Calculations on Ge substituting for Si in Pt3Si (Pnma) (1 in 8) with r2SCAN yield a unit-cell parameter a of 5.659 Å, a unit-cell parameter b of 7.596 Å, a cell length c of 5.554 Å, a mean dopant-site bond length (CN = 6) of 2.495 Å and a per-atom volume change ΔV/V_0 of 0.558 %.
Calculations on the Rh_Sn defect in O4SnSr2 (Cmce) (1 out of 4) with HSE06 yield a unit-cell parameter a of 5.674 Å, a unit-cell parameter b of 12.43 Å, a cell length c of 5.765 Å, a mean dopant-site bond length (CN = 6) of 1.991 Å and a per-atom volume change ΔV/V_0 of -1.906 %.
Calculations on the Ag_Pd defect (site 2 of 3) in As3Ba2BiPd4 (C222) (1 out of 12) with r2SCAN yield a unit-cell parameter a of 6.524 Å, a unit-cell parameter b of 6.525 Å, a cell length c of 10.60 Å, a mean dopant-site bond length (CN = 4) of 2.729 Å and a per-atom volume change ΔV/V_0 of 0.872 %.
Calculations on CaIrSn (P-62m) with r2SCAN yield a unit-cell parameter a of 7.181 Å, a cell length c of 4.310 Å, a ρ_calc of 9.085 g/cm3, a mean NN distance of 2.818 Å and a min. internuclear distance of 2.733 Å.
Calculations on Ga3Ir2Mg3Rh (P-62m) with r2SCAN yield a unit-cell parameter a of 7.250 Å, a cell length c of 3.056 Å, a ρ_calc of 9.185 g/cm3, a mean NN distance of 2.639 Å and a min. internuclear distance of 2.592 Å.
With r2SCAN, we obtain for Ag5Sn (R32) a unit-cell parameter a of 5.117 Å and a cell length c of 14.47 Å.
With r2SCAN, we obtain for Sc2Te3 (P-1) a unit-cell parameter a of 4.144 Å, a unit-cell parameter b of 7.263 Å and a cell length c of 10.46 Å.
With r2SCAN, we obtain for the Pb_Sc defect in Li2ScSe4Y (P2/m) (1 out of 4) a unit-cell parameter a of 6.872 Å, a unit-cell parameter b of 3.995 Å, a cell length c of 6.922 Å, a mean dopant-site bond length (CN = 6) of 2.915 Å and a per-atom volume change ΔV/V_0 of 2.023 %.
As measured, CuKSe (P63/mmc) has a = 4.18 Å. Calculations on CuKSe (P6_3/mmc) with HSE06 yield a unit-cell parameter a of 4.199 Å, a cell length c of 9.690 Å, a ρ_calc of 4.076 g/cm3, a mean NN distance of 2.759 Å and a min. internuclear distance of 2.424 Å.
With r2SCAN, we obtain for the Ti_Pd defect in δ-Al3Pd2 (1 out of 18) a unit-cell parameter a of 4.234 Å, a cell length c of 5.177 Å, a mean dopant-site bond length (CN = 11) of 2.733 Å and a per-atom volume change ΔV/V_0 of 1.048 %.
With r2SCAN, we obtain for the Ba_K defect in CdCsKPb (Ama2) (12.5% Ba-doped) a unit-cell parameter a of 6.707 Å, a unit-cell parameter b of 8.986 Å, a cell length c of 11.54 Å, a mean dopant-site bond length (CN = 15) of 4.269 Å and a per-atom volume change ΔV/V_0 of -0.718 %.
With r2SCAN, we obtain for As4BeMgSi2 (I-4) a unit-cell parameter a of 5.577 Å and a cell length c of 10.88 Å.
With r2SCAN, we obtain for BaNiSb (P2_13) a unit-cell parameter a of 6.908 Å, a ρ_calc of 6.402 g/cm3, a mean NN distance of 2.718 Å and a min. internuclear distance of 2.484 Å.
Calculations on TiW2MoAl12 (Pmm2) with r2SCAN yield a unit-cell parameter a of 3.764 Å, a unit-cell parameter b of 8.327 Å and a cell length c of 7.664 Å.
With HSE06, we obtain for H substituting for O in scheelite-type YVO4 (I41/a) (6.25% H) a unit-cell parameter a of 5.029 Å, a cell length c of 11.18 Å, a mean shortest interatomic distance from the doping site of 1.735 Å and a per-atom volume change ΔV/V_0 of 0.244 %.
Calculations on Al substituting for In (site 1 of 2) in Ag2In (P-62m) (1 in 9) with r2SCAN yield a unit-cell parameter a of 8.078 Å, a cell length c of 2.984 Å, a mean dopant-site bond length (CN = 11) of 2.842 Å and a per-atom volume change ΔV/V_0 of -1.472 %.